NaCl-type InP, (001) facet, 8.2 Å thin film; RPBE; workfunction 4.73 eV [expt.: InP (zincblende, F-43m): work function = 4.65 eV (5e+15 carriers per cm³, 300 K, n-type, photoemission)]
SrSn2As2 [R-3m], neutral Sn interstitial, under +1.6% of biaxial strain in the (0001) plane, 35-atom cell, from the pure elements; GGA-PBE (remark: doubtful: it includes the strain energy of another functional's geometry); defect formation energy 3.71 eV
Pd2InAs [Pmn2_1, No. 31], (100) facet, 7.1 Å thin film; PET-MAD-S 1.6 (machine-learned potential); surface energy σ 1.08 J/m²
TaWS2Se2 [P3m1, No. 156], V_{S}^{0} (next to 3 Ta), 24 atoms per supercell, pure elements as reference; PBE+D3(BJ); defect formation energy 3.42 eV
ordered Mo0.5W0.5Se2 [P-6m2, No. 187], V_{Se}^{0} (next to 3 W), 24 atoms per supercell, pure elements as reference; DFT-LDA (remark: doubtful: it includes the strain energy of another functional's geometry); defect formation energy 3.25 eV
Cu3Al2 [C2/m], (001) surface, 4.3 Å film; MACE-MPA-0 (machine-learned potential); surface energy σ 1.36 J/m²
wurtzite ZnS [P6_3mc, No. 186]; r2SCAN meta-GGA; unit-cell parameter a 3.807 angstrom; c lattice constant 6.247 angstrom [expt.: a = 3.823 Å (298 K, powder X-ray diffraction)]
PdNiGeSi, (010)-oriented slab, thickness ≈ 12 Å, indices referred to the ordered cell; GGA-PBE; density of states N(E) averaged over approximately E_F ± 0.2 eV 0.542 states/eV per atom
ordered Ba0.25Sr0.75SnO3 [P-42m, No. 111]; MACE-MPA-0 (machine-learned potential); ΔH_f -2.36 eV per atom
L12 MgAg3; GGA-PBEsol; density of states N(E) averaged over approximately E_F ± 0.2 eV 0.285 states/eV per atom; ⟨v_F⟩ 12.03 10⁵ m/s
YSc2InN4 [I-4m2], (100) surface, 11.5 Å film; PET-MAD-S 1.6 (machine-learned potential); surface energy σ 1.15 J/m²
δ′-NbN [P63/mmc]; GGA-PBEsol; unit-cell parameter a 2.959 angstrom; c lattice constant 5.509 angstrom; theoretical density 8.500 g/cm3; average nearest-neighbour interatomic distance 2.194 angstrom; minimum atomic pair distance r_min 2.194 angstrom [expt.: a = 2.968, c = 5.549 Å (δ', anti-NiAs type, 298 K); NbN (phase not stated): density = 8.4 g/cm³ (298 K)]
RbAlHf2SO5 [Pmmm]; GGA-PBE; electron band mass 0.47 m0
H2P2ZrO6 [P-3m1, No. 164], 2D sheet, 2 ML; PET-OMat-S+D3(BJ) (machine-learned potential); cleavage energy E_cl 0.39 J/m²
ordered InP0.5As0.5 [Pmm2, No. 25], V_{In}^{0} (site 6 of 6), 24 atoms per supercell, pure elements as reference; GGA-PBEsol; defect formation energy 3.46 eV
In2NCl [Pmn2_1, No. 31]; DFT-LDA; electron band mass 0.33 m0
Mg2SO [P4/mmm, No. 123], (110) facet, 4.9 Å thin film; PBE0@PBE; electron affinity (EA) 2.09 eV
FePtNi [P3m1], (11-20) surface, 5.3 Å film; SevenNet-l3i5 (machine-learned potential); surface energy σ 1.44 J/m²
B2NP [R3m], (11-20) surface, 7.2 Å film; HSE06 hybrid DFT; ionization energy 5.55 eV
Ti8C5 [R-3m, No. 166], Se_{C} (site 3 of 3), 1-in-10 replacement; r2SCAN meta-GGA; substitutional energy 0.45 eV
TiH2, (101) film, about 8 Å thick, with Cl for the outermost H; WC; workfunction 3.85 eV
Be4TeO7 [F-43m, No. 216], V_{Te}^{0}, calculated in a cell of 48 atoms; GGA-PBEsol (remark: doubtful); total magnetization of the cell 6.001 μ_B
In2SeS [P-6m2], Si substituting for In (next to 1 In and 3 Se), under +0.8% of biaxial strain in the (0001) plane, 6.25% Si; PBE+D3(BJ); unit-cell parameter a 3.976 angstrom; c lattice constant 16.20 angstrom; ⟨d⟩ from the doped site to its 4 NNs 2.442 angstrom; change in average atomic volume -0.769 %
BiSbSeTe2 [R3m]; r2SCAN+D4; ΔH_f -0.27 eV per atom
MoReS4 [C2/m], sheet, 2 layers; LDA (VWN); density of states N(E) averaged over approximately E_F ± 0.2 eV 0.499 states/eV per atom
MnP-type NiGe, (001) facet, 5.7 Å thin film; PET-OMat-S (machine-learned potential); surface energy σ 1.18 J/m²
ordered Al0.25Ga0.75Te0.25Se0.25S0.5 [P1, No. 1]; SevenNet-l3i5 (machine-learned potential); mean atomic volume 26.9 Å³ per atom
Sr2GaTaO6 [I4/m, No. 87]; GGA-PBEsol; low-frequency dielectric constant 27.1 [expt.: Sr(Ga0.5Ta0.5)O3 (alloy, cubic perovskite, Pm-3m): static permittivity = 27 (ceramic, at 1 MHz)]
MgAg2 [Immm, No. 71], (001) facet, 4.4 Å thin film; PBE+SOC (remark: doubtful: it includes the strain energy of another functional's geometry); surface energy σ 1.08 J/m²
ordered RuGe0.25Si0.75 [R3, No. 146], V_{Si}^{0}, 32 atoms per supercell, pure elements as reference; PET-OMAD-S (machine-learned potential); defect formation energy 3.22 eV
Ba2IrO4 [I4/mmm, No. 139], (001) facet, 13.1 Å thin film; r2SCAN meta-GGA; surface energy σ 0.48 J/m²
ordered Cs0.5K0.5 [P4/mmm, No. 123], (110) facet, 12.2 Å thin film; GGA-PBE (remark: doubtful: it includes the strain energy of another functional's geometry); surface energy σ 0.08 J/m²